First-principles data

A (110)-oriented surface of lanthanum monoxide (Fm-3m) (film 10.8 angstroms in thickness) was studied in PBEsol, where its calculated bandgap energy equals 0.00 eV. Experiment gives bulk LaO (NaCl type, Fm-3m) a band gap of 0 eV (metallic, no gap). Within HSE03, ScInN2 (P4/mmm) is found to have a calculated bandgap energy of 1.23 eV. The (0001) surface of Sr3CrN3 (P63/m) (5.2 Å film) was studied in PBEsol, where its calculated bandgap energy equals 0.44 eV. InGaAl2Sb4 (I-42m) was studied in r2SCAN, where its calculated bandgap energy equals 0.88 eV. Within HSE06, a (100)-oriented surface of LiSbTe2 (P-42_1m) (film 14.6 angstroms in thickness) is found to have a calculated bandgap energy of 0.84 eV. A (001) film of SnO2 (about 8 Å thick, with S for the outermost O) was studied in PBEsol, where its calculated bandgap energy equals 0.82 eV. Within PBE+rVV10L, Cd2Ni5Zn5 (P-3m1) is found to have a calculated bandgap energy of 0.00 eV. Within r2SCAN, the (10-11) surface of KSbO3 (R-3) (18.2 Å film) is found to have a calculated bandgap energy of 3.21 eV. Within HSE06@PBE, a sheet of PbGeS3 (P21/c) (2 layers) is found to have a calculated bandgap energy of 2.71 eV. In the lab, bulk PbGeS3 (monoclinic, P21/c) shows a band gap of 2.57 eV. Within HSE06@PBE, GeSiO4 (F222) is found to have a calculated bandgap energy of 5.33 eV. A (100)-oriented surface of TiMnSi2 (Pmn2_1) (film 5.6 angstroms in thickness) was studied in PBEsol, where its calculated bandgap energy equals 0.00 eV. Within HSEsol, a two-dimensional crystal of SbAsP2 (P1) (2-layer slab) (remark: doubtful: the step to a band edge, which was taken from another method's bands, may not hold here) is found to have a calculated bandgap energy of 0.48 eV. Within PBE, a (10-10)-oriented surface of magnesium germanium nitride (R-3m) (film 3.4 angstroms in thickness) is found to have a calculated bandgap energy of 0.00 eV. Experiment gives MgGeN2 (Pna21) a band gap of 4.28 eV (film, optical transmittance). Within HSE06, the (110) surface of SrCaPBr (P4/mmm) (9.2 Å film) is found to have a calculated bandgap energy of 1.31 eV. A (010)-oriented surface of Mg2CdO3 (Immm) (film 4.4 angstroms in thickness) was studied in HSE06@PBE, where its calculated bandgap energy equals 3.23 eV. A (010)-oriented surface of indium monoselenide (Pnnm) (film 16.7 angstroms in thickness) was studied in PW91, where its calculated bandgap energy equals 0.00 eV. Measurements on bulk InSe (phase not stated) find a band gap of 1.3 eV (298 K, direct, bulk). A (11-20)-oriented surface of Ga2NAs (P3m1) (film 3.6 angstroms in thickness) was studied in PBEsol, where its calculated bandgap energy equals 2.03 eV. A (100)-oriented surface of Li2FeNiO4 (I-4m2) (film 3.9 angstroms in thickness) was studied in PW91, where its calculated bandgap energy equals 0.00 eV. Zn3CdS2SeTe (Cm) was studied in HSE06@PBE, where its calculated bandgap energy equals 1.26 eV. Within PW91, a two-dimensional crystal of InAlSeTe is found to have a calculated bandgap energy of 0.56 eV. Within PBE, a (010)-oriented surface of Ba3P4 (Fdd2) (film 13.8 angstroms in thickness) is found to have a calculated bandgap energy of 0.51 eV. Within LDA, a (001)-oriented surface of TiCu2 (Cmcm) (film 6.5 angstroms in thickness) is found to have a calculated bandgap energy of 0.00 eV. Within PBE, GaAl2Sb3 (P3m1) is found to have a calculated bandgap energy of 0.37 eV. A (10-10) slab of potassium hexafluororhodate(IV) (about 10 Å thick, with cesium in place of the outermost potassium) was studied in AM05, where its calculated bandgap energy equals 0.00 eV.